Calculated properties

Crystal & Space group & System & measured & Theory & Result \\
\hline
ice XI (H$_2$O) & - & - & H2O (ice, P63/mmc): optical gap 7.4 eV (ultraviolet absorption edge) & hybrid DFT (HSE06) & calculated direct band gap 7.50 eV \\
hexagonal Al$_3$Zn$_2$Ba$_4$KSb & P$\bar{6}$m2 & - & - & DFT (r2SCAN) & ρ$_{ph}$(300 K) along the best-conducting direction (r2SCAN) 26.82 micro-ohm cm; maximum-to-minimum directional resistivity ratio from the r²SCAN functional 9.62; phonon-limited resistivity at 77 K from the Ziman formula (r2SCAN) 7.44 micro-ohm cm; phonon-limited (1/ρ)(dρ/dT) at T = 300 K from r2SCAN 0.354 % per K; τ$_{Drude}$ (300 K, r2SCAN) 24.5 fs; unscreened plasma frequency ω$_p$ from the r²SCAN functional 2.28 eV \\
tetragonal Sn$_2$PtOsTa$_2$ & I$\bar{4}$2d & - & - & DFT (r2SCAN) & mass density 13.59 g/cm^3; energy relative to the most stable decomposition products -33 meV per atom; cohesive energy per atom 6.48 eV/atom \\
hexagonal PdLuAs & P6$_3$/mmc & - & - & a learned potential, at 300 K with vibrations, on a structure that the potential relaxed and DFT didn't & finite-temperature volume V at 300 K (MLIP, vibrations included) 18.94 Å3/atom \\
BaHgO2 & R-3m & - & - & r2SCAN, of the electrons alone, at long wavelengths & refractive index n 1.850; birefringence 0.270 \\
LiFeO2 & Fd-3m & transition: Curie & - & r2SCAN+U & energy of the disordered local moment (DLM) state above the ordered state 15 meV per spin; fraction of the local moment magnitude retained in the spin-disordered state 100 %; pressure of the spin-disordered paramagnetic state relative to the magnetically ordered state -0.5 GPa \\
monoclinic Zr$_2$HfCl$_6$ & Cm & - & - & r2SCAN+rVV10, averaged at 300 K & mean hole effective mass m$_h$* 0.67 mₑ \\
cubic AlHo$_2$Li & Fm$\bar{3}$m & - & - & PBEsol, Reuss's bound at 300 K & B$_R$ (300 K, PBEsol) 52 GPa \\
tetragonal In$_2$Ru$_2$AcB & P4/mmm & - & - & DFT (PBEsol) & magnetization M 0.00 μB per atom \\
CaIn2P2 & R-3m & - & - & r2SCAN, averaged at 300 K & mean hole effective mass m$_h$* 0.22 mₑ \\
orthorhombic IrScGe & Pnma & - & - & DFT (r2SCAN) & root-mean-square Fermi speed ⟨v_F²⟩^(1/2) 2.93 10⁵ m/s \\
tetragonal BaB$_2$C$_2$ & I4/mcm & - & - & DFT (r2SCAN) & magnetization M 0.00 μB per atom \\
AcSbTe4 & P4mm & - & - & r2SCAN+D4 & magnetization M 0.00 μB per atom \\
half-Heusler CoNbSb & - & - & - & DFT (r2SCAN) & max. atomic moment 0.62 Bohr magnetons; spontaneous magnetization 0.22 T; magnitude of the spin polarisation P at the Fermi energy 92 %; min(E$_{non}$-FM) − E$_{FM}$ 21 meV per magnetic atom \\
tetragonal Al$_2$PtSrSi & I4mm & - & - & DFT (r2SCAN) & mass density 6.17 g/cm^3; energy relative to the most stable decomposition products -13 meV per atom; cohesive energy per atom 4.70 eV/atom; total DOS at the Fermi energy 0.35 per eV per atom \\
orthorhombic NaSbBr$_4$ & Pnna & - & - & r2SCAN+rVV10 & magnetization M 0.00 μB per atom \\
orthorhombic AlPS$_4$ & P222 & - & volume 23.99 Å³/atom (diffraction) & HSE06+D3 & V/N 24.0 Å3/atom \\
orthorhombic BeTlF$_3$ & Cmc2$_1$ & - & - & hybrid DFT (HSE06) & calculated direct band gap 5.82 eV \\
hexagonal Al$_2$Ac$_3$S$_7$ & P6$_3$ & - & - & DFT (r2SCAN) & V/N 25.2 Å3/atom \\
Rb2ZrTe2Se & Cmc21 & - & - & r2SCAN, at 0 K, by one route & spontaneous electric polarisation (P$_s$) 7.8 μC cm⁻² \\
Pb3CdI8 & R-3m & - & - & r2SCAN+rVV10 & mass density 5.98 g/cm^3; energy relative to the most stable decomposition products 10 meV per atom; cohesive energy per atom 2.57 eV/atom \\
orthorhombic SrIBr & Pnma & - & - & DFT (r2SCAN) & ε$_∞$ 3.92 \\
trigonal Li$_4$H$_3$ & P$\bar{3}$m1 & - & - & rev-vdW-DF2 & magnetization M 0.00 μB per atom \\
La2C2S & C2/m & - & - & PBEsol with the coupling to phonons & Sommerfeld coefficient 8.61 mJ/(mol K²) \\
CdSe & Fm-3m & - & CdSe (hexagonal, P63mc): band gap 1.74 eV & hybrid DFT (HSE06) & calculated direct band gap 1.91 eV \\
orthorhombic MoP$_2$ & Cmc2$_1$ & - & - & r2SCAN+rVV10 & V/N 14.7 Å3/atom \\
trigonal Ga$_7$Na$_4$N$_6$ & P3m1 & - & - & DFT (r2SCAN) & V/N 15.8 Å3/atom \\
orthorhombic ScCsO$_2$ & Pna2$_1$ & temperature: 300 & - & DFT (PBEsol) & phonon thermal conductivity κ$_{ph}$ in the best heat-conducting direction at 300 K (Boltzmann transport, PBEsol functional) 1.27 W/m·K; PBEsol-BTE mean phonon thermal conductivity at 300 K neglecting phonon-isotope scattering 1.17 W/m·K; τ$_{4ph}$⁻¹/τ$_{tot}$⁻¹ of heat-carrying modes (300 K, BTE, PBEsol) 22 %; Λ$_{50}$ (PBEsol phonon BTE, 300 K) 1.3 nm \\
tetragonal SnSc & I4$_1$/amd & - & - & DFT (r2SCAN) & ⟨ε$_2$^inter⟩ (λ = 800–2500 nm) 24.2; mean absorption cross section per unit volume of a small sphere in water at wavelengths from 700 to 1350 nm 4.4 μm² per μm³; mean absorption cross section per unit volume of a small sphere in water at wavelengths from 400 to 700 nm 10.2 μm² per μm³ \\
Na2Sn2O3 & C2 & - & - & DFT (r2SCAN) & ε$_∞$ 4.91; lowest optical phonon frequency -85 cm⁻¹; highest zone-centre vibrational frequency including the LO shift 694 cm⁻¹ \\
PbTiS3 & Pnma & - & - & DFT (r2SCAN) & ε$_∞$ 11.34; minimum optical phonon frequency at q = 0 -51 cm⁻¹; highest zone-centre vibrational frequency including the LO shift 375 cm⁻¹ \\
AlB2-type ZrB2 & P6/mmm & - & - & DFT (r2SCAN) & magnetization M 0.00 μB per atom \\